First-principles data

1. β-CSi: r2SCAN meta-GGA E_form -0.36 eV atom⁻¹; vs experiment: formation enthalpy = -73.1 kJ/mol, or -0.379 eV per atom (give or take 0.033, at 298 K)
2. S10Sn4Zr (P-3m1, No. 164), biaxial ε∥ = +0.8%, (0001) plane: DFT-LDA theoretical band gap Eg 0.74 eV
3. Ag7AuInSn (Pm, No. 6): GGA-PBEsol average volume per atom 18.2 Å3/atom
4. C2Hf3N3Zr2 (Cm, No. 8), biaxial ε∥ = -1.5%, (100) plane: GGA-PBE distance from Zr to its farthest first-shell neighbor 2.342 Å, strain along the (100) plane normal 0.879 %
5. AlAsGaP (Pmm2, No. 25), biaxial ε∥ = +0.5%, (001) plane: HSE03 theoretical band gap Eg 1.90 eV
6. CoNiSi4 (I41/amd): GGA-PBE theoretical band gap Eg 0.00 eV
7. AgSb2Au (Cmmm), at 3 GPa: GGA-PBEsol electronic density of states near the Fermi level (within about 0.2 eV) 0.384 states/eV per atom, mean Fermi speed 12.27 10⁵ m/s
8. AlBi2O6Sc (Imm2, No. 44): GGA-PBE E_form -2.11 eV atom⁻¹